Calculated properties

According to rigid-ion Morse (force field), ZrGeO4 (P-421m) (remark: without LO-TO splitting) has a highest Γ-point phonon frequency of 990 1/cm. In experiments on ZrGeO4 (I41/a), the highest zone-centre phonon is 802 cm⁻¹ (powder, Raman spectroscopy).

According to PET-OMAD-S (machine-learned potential), HfZr3N4 (Pm-3m, no. 221) (remark: without LO-TO splitting) has a highest Γ-point phonon frequency of 514 1/cm.

According to PBEsol, MoAg (Cmmm) (remark: without LO-TO splitting) has a highest Γ-point phonon frequency of 213 1/cm.

At the CHGNet 0.3.0 (machine-learned potential) level, SiO2 (Imma, no. 74) (+1.6% biaxial strain parallel to (100)) (remark: without LO-TO splitting) shows a highest Γ-point phonon frequency of 1161 1/cm. As measured, unstrained SiO2 (P42/mnm) has a highest zone-centre phonon of 966.2 cm⁻¹ (Raman).

According to PBEsol, Ge9Si (I-4m2) (remark: without LO-TO splitting) has a highest Γ-point phonon frequency of 378 1/cm.

According to MACE-MPA-0 (machine-learned potential), fcc LaH3 (+1% strain along the [110] axis, no transverse cell relaxation) (remark: without LO-TO splitting) has a highest Γ-point phonon frequency of 960 1/cm.

According to PET-OMat-S (machine-learned potential), Au3Cu3Sn2 (Amm2, no. 38) (remark: without LO-TO splitting) has a highest Γ-point phonon frequency of 172 1/cm.

At the MACE-MPA-0 (machine-learned potential) level, ScInTe2Se (P2/m, no. 10) (remark: without LO-TO splitting) shows a highest Γ-point phonon frequency of 182 1/cm.